| Crystal | Symmetry | Case | Functional | Remark | Calculated minimum vertical band gap [eV] | experimental value |
|---|---|---|---|---|---|---|
| lithium hexachloroniobate | R-3 | -2.4% axial strain along [0001] at fixed cross-section | vdW-DF | - | 2.027 | - |
| ferroelectric LiNbO3 | R3c | - | GLLB-SC | - | 6.048 | smallest direct gap = 4.3 eV (single crystal, 298 K, direct transition) |
| Hf4TiSnS12 | - | sheet | HSEsol | - | 1.258 | - |
| B3Al5N8 | Pm | - | HSE06 | - | 5.157 | - |
| ordered Ge0.375Si0.625 | Amm2 | -2.4% axial strain along [010] at fixed cross-section | LDA | doubtful: the gap is so narrow that the bands may be crossed or inverted | 0.235 | - |
| ordered GaSe0.75S0.25 | R3m | -1.6% (0001) biaxial strain | PBE+D3(BJ) | - | 1.288 | - |
| NaBa4Bi3O | I4/mcm | uniaxial strain ε = +2% along [001] | PBEsol | - | 0.629 | - |
| bismuth telluride | R-3m | - | PBE+D3 | - | 0.235 | smallest direct gap = 0.18 eV |
| ordered Hf0.25Ti0.25Zr0.5O2 | P-42m | uniaxial strain ε = -1.5% along [001] | r2SCAN | - | 3.797 | - |
| ordered W0.75Mo0.25Se2 | Pmm2 | +0.75% (010) biaxial strain | PBE+D3(BJ) | - | 1.097 | - |
| HfGeSi2O8 | P3m1 | at 3 gigapascals | HSE06@PBE | - | 6.087 | - |
| ordered Si0.5Ge0.5NF | Cmmm | at 1.5 gigapascals | PBE+D3 | - | 1.556 | - |
| molybdenum diselenide | R3m | in the unit cell of MoS2 | GW (G₀W₀@PBEsol) | - | 1.810 | unstrained MoSe2 (P63/mmc): smallest direct gap = 1.47 eV (single crystal, optical absorption) |
| Ba2BiTaO6 | I4/m | - | PBE | - | 2.645 | Ba2BiTaO6 (R-3): band gap = 3.2 eV (film, 40 nm, optical absorption) |
| ordered W0.75Mo0.25Se1.25Te0.75 | P3m1 | - | HSE06 | - | 0.934 | - |
| Mg2ZnO3 | P-3m1 | +2.4% biaxial strain in the (0001) plane | HSE06@PBE | - | 5.157 | - |
| ordered AlP0.5As0.5 | Pmn21 | +1.6% (001) biaxial strain, out-of-plane dimension fixed | HSE06 | - | 2.334 | - |
| ordered Hf0.75Ti0.25S2 | P2/m | -0.75% (001) biaxial strain | PBE+D3(BJ) | - | 0.347 | - |
| InTaCl8 | P2 | - | PBEsol0 | - | 4.578 | - |
| ordered Sn0.25Ge0.75S0.25Se0.75 | Pm | uniaxial strain ε = +3% along [001] | LDA | - | 0.743 | - |
| SnZnSe2 | - | sheet | r2SCAN | - | 1.692 | - |
| LiAgCl2 | P3m1 | - | PBE0 | - | 4.069 | - |
| ordered W0.5Mo0.5O3 | Pmm2 | strained +3.38% in shear between [010] and [100] | PBEsol | - | 0.562 | - |
| CdIn2Se4 | I-42m | +2.4% biaxial strain in the (001) plane | HSE06@PBE | - | 1.441 | unstrained CdIn2Se4 (β): smallest direct gap = 1.49 eV (300 K, absorption) |
| CdPbSSe | R3m | +1% (10-10) biaxial strain | HSE06@PBE | - | 1.441 | - |
| Sc2InAlO6 | P-6m2 | on the lattice of Sc2GaAlO6 | r2SCAN0 | - | 5.972 | - |
| Al3B2P2As3 | R3m | -2% (11-20) biaxial strain | PBE | - | 0.535 | - |
| epsilon-indium monoselenide | - | - | HSE06@PBE | - | 0.889 | band gap = 1.31 eV (4 K, near-band-edge photoluminescence peak) |
| ordered ZnSe0.5Te0.5 | P-4m2 | -0.5% (100) biaxial strain | PBE0 | - | 2.636 | unstrained ZnSe0.5Te0.5 (alloy, F-43m): band gap = 2.3 eV |
| YGa3N4 | Pm | in the unit cell of InGa3N4 | RPBE | - | 1.768 | - |
| germanium monoxide | - | free-standing 2D crystal | HSE06@PBE | - | 3.754 | - |
| tetragonal germanium disulfide | I-42d | - | r2SCAN+D3(BJ) | - | 3.142 | - |